{"compound": "indium(III) antimonide (InSb)", "space_group": "#59", "system": "uniaxial [100] strain of -1.5%", "method": "PBE+D3(BJ)", "calculated band gap [eV]": 0.0, "expt.": "unstrained InSb (zincblende, F-43m): band gap 0.17 eV (300 K)"}
{"compound": "LiHgP", "space_group": "#216", "system": "under biaxial strain of +3% in the (111) plane, other dimensions fixed", "method": "HSE06 hybrid DFT", "remark": "doubtful: the gap is so narrow that the bands may be crossed or inverted", "calculated band gap [eV]": 0.1}
{"compound": "AuSn4", "space_group": "#68", "method": "rSCAN", "calculated band gap [eV]": 0.0}
{"compound": "PbSnSeTe", "space_group": "#160", "method": "HSE06@PBE", "calculated band gap [eV]": 0.2}
{"compound": "Pt4SSeTe6", "space_group": "#6", "method": "r2SCAN+rVV10", "calculated band gap [eV]": 0.0}
{"compound": "Hf3NbTi2C6", "space_group": "#12", "system": "under biaxial strain of +1% in the (001) plane, other dimensions fixed", "method": "DFT (PBE)", "calculated band gap [eV]": 0.0}
{"compound": "CaMgNF", "space_group": "#119", "method": "r2SCAN meta-GGA", "calculated band gap [eV]": 1.3}
{"compound": "AlBNP", "space_group": "#187", "method": "PBEsol0", "calculated band gap [eV]": 1.0}
{"compound": "Al2PAs", "space_group": "Cm", "method": "r2SCAN meta-GGA", "calculated band gap [eV]": 1.8}
{"compound": "GeBi2Sb2Te7", "space_group": "#156", "system": "under biaxial strain of -2.4% in the (0001) plane, other dimensions fixed", "method": "PBE0@PBE", "remark": "doubtful: the step to a band edge, which was taken from another method's bands, may not hold here", "calculated band gap [eV]": 0.9}
{"compound": "defect chalcopyrite CdAl2S4", "space_group": "I-4", "method": "PW91", "calculated band gap [eV]": 2.9, "expt.": "band gap 3.94 eV (single crystal, 85 K, transmittance and reflectance)"}
{"compound": "HfZrTi2Se8", "space_group": "#25", "method": "GFN1-xTB (tight binding)", "remark": "doubtful: it relaxed to a cell whose proportions differ from the given one's by over 8%", "calculated band gap [eV]": 0.1}
{"compound": "hafnium titanate (HfTiO4)", "space_group": "#47", "system": "uniaxial [010] strain of -0.75%", "method": "DFT (PBE)", "calculated band gap [eV]": 1.8, "expt.": "HfTiO4 (orthorhombic, Pbcn): optical gap 3.42 eV (film, as deposited, indirect allowed transition, XPS Hf:Ti 0.48:0.52, optical absorption)"}
{"compound": "SnPt3S2Se6", "system": "free-standing 2D crystal", "method": "DFT (PBE)", "calculated band gap [eV]": 0.9}
{"compound": "RhIrO4", "space_group": "Pmn21", "system": "+2.25% uniaxial strain along [100]", "method": "RPBE", "calculated band gap [eV]": 0.0}
{"compound": "6H-silicon carbide", "space_group": "#186", "system": "uniaxial [0001] strain of +3%", "method": "HSE06 hybrid DFT", "calculated band gap [eV]": 2.8, "expt.": "unstrained SiC (6H, P63mc): band gap 3.0 eV (indirect)"}
{"compound": "spinel V2AlO4", "space_group": "#227", "system": "[110]–[001] shear strain: +6.75%", "method": "DFT (PBE)", "calculated band gap [eV]": 0.0}
{"compound": "SnGe2N4", "space_group": "P21/m", "method": "PBE0@PBE", "calculated band gap [eV]": 3.3}
{"compound": "Ru2Cu3Al5", "space_group": "#123", "method": "DFT (PBE)", "calculated band gap [eV]": 0.0}
{"compound": "SrFeCO2", "space_group": "P4/mmm", "system": "-4.5% uniaxial strain along [001]", "method": "WC", "calculated band gap [eV]": 0.0}
{"compound": "TiSO5", "space_group": "Pnma", "system": "+4.5% shear strain between [100] and [001]", "method": "DFT (PBE)", "calculated band gap [eV]": 2.2}
{"compound": "Hf3ZrSe8", "space_group": "#12", "system": "(100) plane strained biaxially by -1%", "method": "HSE06 hybrid DFT", "calculated band gap [eV]": 0.9}
{"compound": "1T-SnSe2", "space_group": "P-3m1", "system": "+1% uniaxial strain along [1-100]", "method": "DFT-LDA", "remark": "doubtful: the gap is so narrow that the bands may be crossed or inverted", "calculated band gap [eV]": 0.1, "expt.": "unstrained SnSe2 (1T layered hexagonal (trigonal), P-3m1): band gap 1.0 eV (optical absorption)"}
{"compound": "C11b Hf2Cu", "system": "uniaxial ε_[001] = +2.4%, ε⊥ = 0", "method": "RPBE", "calculated band gap [eV]": 0.0}
{"compound": "cesium magnesium tribromide (CsMgBr3)", "space_group": "#194", "system": "in the unit cell of CsCdBr3", "method": "HSE06@PBE", "calculated band gap [eV]": 5.0}
{"compound": "NbMo3As4", "space_group": "Pm", "system": "-0.5% biaxial strain in the (001) plane", "method": "DFT (PBEsol)", "calculated band gap [eV]": 0.0}
{"compound": "CaZn2PAs", "space_group": "#10", "method": "DFT (PBE)", "calculated band gap [eV]": 0.0}
{"compound": "Cs2Tl2Br3Cl3", "space_group": "Fmm2", "system": "-0.8% uniaxial strain along [010]", "method": "r2SCAN0", "calculated band gap [eV]": 2.0}
{"compound": "GaAlN2", "space_group": "#156", "system": "uniaxial [0001] strain of -1%", "method": "GW (G0W0@PBE)", "calculated band gap [eV]": 4.3}
{"compound": "Y3InN4", "space_group": "R-3m", "system": "-1.6% uniaxial strain along [0001]", "method": "r2SCAN0", "calculated band gap [eV]": 2.9}
{"compound": "alpha-quartz SiO2", "space_group": "P3221", "system": "-1.2% uniaxial strain along [0001]", "method": "HSE06@PBE", "calculated band gap [eV]": 7.7, "expt.": "unstrained SiO2 (quartz, P3121): band gap 9.0 eV (approximate)"}
{"compound": "Sn3PbSeS3", "space_group": "Imma", "method": "rVV10", "calculated band gap [eV]": 0.0}